DFT results

MACE-MPA-0 (machine-learned potential) run on rhombohedral CsAgCl2 [R-3m, No. 166] finished: V/N = 48.6 Å3/atom; vs measured: CsAgCl2 (Cmcm): volume 29.84 Å³/atom (diffraction)
r²SCAN run on tetragonal ordered LiIn0.5Ga0.5Se2 [I-4, No. 82] finished: V/N = 24.8 Å3/atom
DFT-LDA run on hexagonal ZrNbSiC [P-6m2, No. 187] finished: enthalpy of formation = -0.76 eV atom⁻¹
r²SCAN+D4 run on rhombohedral ordered Cd0.4Hg0.4Zn0.2S [R3m, No. 160], +0.75% equibiaxial strain in (0001) finished: computed direct gap E_g,dir = 0.606 eV
r²SCAN+SOC run on rhombohedral PtCoO2 [R-3m, No. 166], sheared by +0.75% between the [0001] and [11-20] axes finished: N(E) within ~0.2 eV of E_F = 0.113 states/eV per atom, energy relative to the unstrained structure = 0.155 meV/atom, shearing stress = 0.647 GPa
Stillinger-Weber (force field) run on monoclinic ordered Cd0.2Hg0.6Zn0.2S0.2Te0.8 [Cm, No. 8] finished: S-wave velocity of the polycrystalline material = 1.571 km/s, elastic Debye temperature θ_D = 167.8 K
GW (G0W0 from PBEsol) run on cubic InSn [Pm-3m, No. 221] finished: computed band gap = 0.00 eV; vs measured: InSn (phase not stated): band gap 0 eV (a metal, no gap)
GGA-PBEsol run on hexagonal Mo2GaC [P-6m2, No. 187] finished: ħω_p,c = 3.144 eV, ρ_0λ averaged over transport directions = 10.79 10⁻¹⁶ Ω m², basal-plane resistivity scaling figure of merit (ρ_0λ) = 8.794 10⁻¹⁶ Ω m², ρ_0λ along c = 19.80 10⁻¹⁶ Ω m², ΔE relative to R3m = 65.57 meV/atom, VRH Poisson's ratio = 0.264
r²SCAN run on RbHS [Cmcm], -1% biaxial strain in the (001) plane finished: computed direct gap E_g,dir = 3.584 eV
HSE run on orthorhombic ordered In0.4Ga0.6N [Imm2, No. 44] finished: V/N = 12.9 Å3/atom
BEEF-vdW run on orthorhombic TiRu2RhAl2 [Cmmm, No. 65] finished: N(E) within ~0.2 eV of E_F = 0.396 states/eV per atom
DFT-LDA run on triclinic As2SO [P-1, No. 2] finished: V/N = 18.0 Å3/atom
PBEsol+DMFT run on trigonal TiMoS3Se [P3m1, No. 156] finished: largest screened d-shell local moment in the paramagnetic phase = 0.094 μB, largest equal-time local magnetic moment of any d shell = 1.467 μB, quasiparticle mass renormalization = 1.082
GGA-PBEsol run on tetragonal LaRuRh2B [P4/mmm, No. 123], in the unit cell of ScRuRh2B finished: N(E) within ~0.2 eV of E_F = 0.626 states/eV per atom, direction-averaged ω_p = 5.169 eV, basal-plane Drude plasma energy ħω_p = 4.909 eV, ħω_p,c = 5.654 eV, ρ_0λ averaged over transport directions = 9.851 10⁻¹⁶ Ω m², basal-plane resistivity scaling figure of merit (ρ_0λ) = 10.98 10⁻¹⁶ Ω m²
r²SCAN+rVV10 run on tetragonal Cu2As [P4/nmm, No. 129] finished: N(E) within ~0.2 eV of E_F = 0.316 states/eV per atom
evGW@r²SCAN run on Al2TeSe [R3m], on the lattice of Ga2TeSe finished: computed band gap = 1.81 eV